First-principles data

Crystal	Space group	System	Method	Remark	Result	observed
Na$_{2}$SrGeI$_{6}$	#146	-	PBEsol+D3	-	volume per atom 36.8 Å3/atom	-
CsLiCdS$_{2}$	#119	-	r²SCAN	-	calculated smallest direct gap 2.683 eV	-
Mg$_{3}$Co$_{4}$Si$_{4}$	#217	-	GGA-PBEsol	-	DOS within ~0.4 eV of E$_{F}$ 0.421 states/eV per atom	-
tantalum disulphide	#166	sheared by +6.75% between the [11$\bar{2}$0] and [1$\bar{1}$00] axes	HSE06+D3(BJ)	doubtful: the k-mesh, or the interpolation on it, may be too coarse	DOS within ~0.2 eV of E$_{F}$ 0.390 states/eV per atom	-
Rb$_{2}$PdF$_{3}$Cl	#38	-	GGA-PBEsol	without LO-TO splitting	maximum zone-center phonon frequency (no LO-TO splitting) 511 cm⁻¹	-
cubic cadmium peroxide	-	(110) plane strained biaxially by -3.6%, remaining dimensions unchanged	r²SCAN	-	strain energy 30.84 meV per atom; mean in-plane normal stress in the tension-positive convention -11.89 GPa	-
Cd$_{2}$Ag$_{3}$	#71	-	optB88-vdW	-	volume per atom 18.9 Å3/atom	-
Sr$_{3}$CaN$_{2}$Br$_{2}$	#166	-	r²SCAN	doubtful	m$_{h}$* (harmonic average over directions) 2.423 m₀	-
MnIr	#51	-	GGA-PBEsol	-	DOS within ~0.4 eV of E$_{F}$ 0.782 states/eV per atom; highest spin magnetic moment among all atomic sites 1.612 μB	-
Mg$_{2}$CdZnTe$_{4}$	#8	-1.5% [010] uniaxial strain	r²SCAN	-	lowest optical phonon frequency at Γ (imaginary shown as negative) 35.15 cm⁻¹; average ε$_{∞}$ 6.122; isotropically averaged refractive index n(λ → ∞) 2.474	-
ZnSnO3	R32	-	HSE	-	calculated smallest direct gap 3.090 eV	ZnSnO3 (R-3): band gap = 3.7 eV (powder, optical absorption)
Ba2SrCaO8	Immm	-	r²SCAN	doubtful: the cell and its end members may not have kept one structure	mixing energy relative to BaSrO$_{4}$ and BaCaO$_{4}$ in the Cmmm structure -5.504 meV per atom	-